Computed values

MgCoSi (space group Pnma); a learned potential, on a structure that the potential relaxed and DFT didn't; MLIP-relaxed volume (no DFT relaxation) 13.90 Å^3/atom; MLIP formation energy (MLIP-relaxed structure, no DFT relaxation) -0.361 eV/atom; energy relative to competing phases from a machine-learning potential, on a geometry optimized with the potential but not with DFT 11 meV per atom
CsC8P (space group C2/m); a learned potential, on a structure that the potential relaxed and DFT didn't; MLIP-relaxed volume (no DFT relaxation) 17.13 Å^3/atom; MLIP formation energy (MLIP-relaxed structure, no DFT relaxation) -0.020 eV/atom; energy relative to competing phases from a machine-learning potential, on a geometry optimized with the potential but not with DFT 93 meV per atom
lithium thallium gallium fluoride LiTlGaF5 (space group P4/nmm); a learned potential, on a structure that the potential relaxed and DFT didn't; MLIP-relaxed volume (no DFT relaxation) 12.18 Å^3/atom; MLIP formation energy (MLIP-relaxed structure, no DFT relaxation) -2.596 eV/atom; energy relative to competing phases from a machine-learning potential, on a geometry optimized with the potential but not with DFT 164 meV per atom
OsOClF2 (space group P42/mnm); a learned potential, on a structure that the potential relaxed and DFT didn't; MLIP-relaxed volume (no DFT relaxation) 16.69 Å^3/atom; MLIP formation energy (MLIP-relaxed structure, no DFT relaxation) -1.128 eV/atom; energy relative to competing phases from a machine-learning potential, on a geometry optimized with the potential but not with DFT 90 meV per atom
intermetallic Er11Au3 (space group P21/m); a learned potential, on a structure that the potential relaxed and DFT didn't; MLIP-relaxed volume (no DFT relaxation) 26.31 Å^3/atom; MLIP formation energy (MLIP-relaxed structure, no DFT relaxation) -0.357 eV/atom; energy relative to competing phases from a machine-learning potential, on a geometry optimized with the potential but not with DFT 44 meV per atom
lutetium mercury fluoride Lu2HgF8 (space group Cm); a learned potential, on a structure that the potential relaxed and DFT didn't; MLIP-relaxed volume (no DFT relaxation) 12.21 Å^3/atom; MLIP formation energy (MLIP-relaxed structure, no DFT relaxation) -3.586 eV/atom; energy relative to competing phases from a machine-learning potential, on a geometry optimized with the potential but not with DFT 48 meV per atom
intermetallic Y2Hg (space group Fm-3m); a learned potential, on a structure that the potential relaxed and DFT didn't; MLIP-relaxed volume (no DFT relaxation) 30.42 Å^3/atom; MLIP formation energy (MLIP-relaxed structure, no DFT relaxation) -0.248 eV/atom; energy relative to competing phases from a machine-learning potential, on a geometry optimized with the potential but not with DFT 267 meV per atom
NdO5H7 (space group P21/m); a learned potential, on a structure that the potential relaxed and DFT didn't; MLIP-relaxed volume (no DFT relaxation) 8.90 Å^3/atom; MLIP formation energy (MLIP-relaxed structure, no DFT relaxation) -1.596 eV/atom; energy relative to competing phases from a machine-learning potential, on a geometry optimized with the potential but not with DFT 68 meV per atom
Na2TiTe3O12 (space group P-1); a learned potential, on a structure that the potential relaxed and DFT didn't; MLIP-relaxed volume (no DFT relaxation) 11.32 Å^3/atom; MLIP formation energy (MLIP-relaxed structure, no DFT relaxation) -1.579 eV/atom; energy relative to competing phases from a machine-learning potential, on a geometry optimized with the potential but not with DFT 69 meV per atom
calcium nickel rhodium boride Ca2NiRh5B2 (space group P4/mbm); a learned potential, on a structure that the potential relaxed and DFT didn't; MLIP-relaxed volume (no DFT relaxation) 13.50 Å^3/atom; MLIP formation energy (MLIP-relaxed structure, no DFT relaxation) -0.396 eV/atom; energy relative to competing phases from a machine-learning potential, on a geometry optimized with the potential but not with DFT 81 meV per atom
NaO (space group P-62m); a learned potential, on a structure that the potential relaxed and DFT didn't; MLIP-relaxed volume (no DFT relaxation) 12.12 Å^3/atom; MLIP formation energy (MLIP-relaxed structure, no DFT relaxation) -1.286 eV/atom; energy relative to competing phases from a machine-learning potential, on a geometry optimized with the potential but not with DFT -140 meV per atom [measured: volume 12.40 Å³/atom (diffraction), formation enthalpy -510.9 kJ/mol for Na2O2, or -1.324 eV/atom (298 K)]
NaCoGe2O6 (space group Pm); a learned potential, on a structure that the potential relaxed and DFT didn't; MLIP-relaxed volume (no DFT relaxation) 9.73 Å^3/atom; MLIP formation energy (MLIP-relaxed structure, no DFT relaxation) -1.772 eV/atom; energy relative to competing phases from a machine-learning potential, on a geometry optimized with the potential but not with DFT 101 meV per atom
rubidium lanthanum oxide Rb2La4O7 (space group Pm); a learned potential, on a structure that the potential relaxed and DFT didn't; MLIP-relaxed volume (no DFT relaxation) 19.06 Å^3/atom; MLIP formation energy (MLIP-relaxed structure, no DFT relaxation) -3.148 eV/atom; energy relative to competing phases from a machine-learning potential, on a geometry optimized with the potential but not with DFT 73 meV per atom
intermetallic LiNd2Cu (space group Fm-3m); a learned potential, on a structure that the potential relaxed and DFT didn't; MLIP-relaxed volume (no DFT relaxation) 23.59 Å^3/atom; MLIP formation energy (MLIP-relaxed structure, no DFT relaxation) 0.054 eV/atom; energy relative to competing phases from a machine-learning potential, on a geometry optimized with the potential but not with DFT 132 meV per atom
strontium manganese rhenium oxide Sr3Mn3Re4O20 (space group R3); a learned potential, on a structure that the potential relaxed and DFT didn't; MLIP-relaxed volume (no DFT relaxation) 14.46 Å^3/atom; MLIP formation energy (MLIP-relaxed structure, no DFT relaxation) -2.099 eV/atom; energy relative to competing phases from a machine-learning potential, on a geometry optimized with the potential but not with DFT 74 meV per atom
lithium nickel nitride LiNiN (space group P21/c); a learned potential, on a structure that the potential relaxed and DFT didn't; MLIP-relaxed volume (no DFT relaxation) 10.45 Å^3/atom; MLIP formation energy (MLIP-relaxed structure, no DFT relaxation) -0.170 eV/atom; energy relative to competing phases from a machine-learning potential, on a geometry optimized with the potential but not with DFT 101 meV per atom
NiP2H2 (space group P21/c); a learned potential, on a structure that the potential relaxed and DFT didn't; MLIP-relaxed volume (no DFT relaxation) 11.83 Å^3/atom; MLIP formation energy (MLIP-relaxed structure, no DFT relaxation) -0.183 eV/atom; energy relative to competing phases from a machine-learning potential, on a geometry optimized with the potential but not with DFT 82 meV per atom
iron titanium silicide Fe2TiSi (space group P4/mmm); a learned potential, on a structure that the potential relaxed and DFT didn't; MLIP-relaxed volume (no DFT relaxation) 11.48 Å^3/atom; MLIP formation energy (MLIP-relaxed structure, no DFT relaxation) -0.477 eV/atom; energy relative to competing phases from a machine-learning potential, on a geometry optimized with the potential but not with DFT 105 meV per atom
calcium magnesium palladium germanide CaMgPd6Ge (space group R3m); a learned potential, on a structure that the potential relaxed and DFT didn't; MLIP-relaxed volume (no DFT relaxation) 17.06 Å^3/atom; MLIP formation energy (MLIP-relaxed structure, no DFT relaxation) -0.572 eV/atom; energy relative to competing phases from a machine-learning potential, on a geometry optimized with the potential but not with DFT 98 meV per atom
intermetallic Zr6Fe14Co8Zn (space group Fm-3m); a learned potential, on a structure that the potential relaxed and DFT didn't; MLIP-relaxed volume (no DFT relaxation) 13.56 Å^3/atom; MLIP formation energy (MLIP-relaxed structure, no DFT relaxation) -0.175 eV/atom; energy relative to competing phases from a machine-learning potential, on a geometry optimized with the potential but not with DFT 26 meV per atom
LiCu2Si2 (space group P4/mbm); a learned potential, on a structure that the potential relaxed and DFT didn't; MLIP-relaxed volume (no DFT relaxation) 13.69 Å^3/atom; MLIP formation energy (MLIP-relaxed structure, no DFT relaxation) 0.061 eV/atom; energy relative to competing phases from a machine-learning potential, on a geometry optimized with the potential but not with DFT 214 meV per atom
K2CoO2 (space group Cmcm); a learned potential, on a structure that the potential relaxed and DFT didn't; MLIP-relaxed volume (no DFT relaxation) 17.86 Å^3/atom; MLIP formation energy (MLIP-relaxed structure, no DFT relaxation) -1.252 eV/atom; energy relative to competing phases from a machine-learning potential, on a geometry optimized with the potential but not with DFT 137 meV per atom
ScSiC (space group Cmcm); a learned potential, on a structure that the potential relaxed and DFT didn't; MLIP-relaxed volume (no DFT relaxation) 14.02 Å^3/atom; MLIP formation energy (MLIP-relaxed structure, no DFT relaxation) -0.362 eV/atom; energy relative to competing phases from a machine-learning potential, on a geometry optimized with the potential but not with DFT 231 meV per atom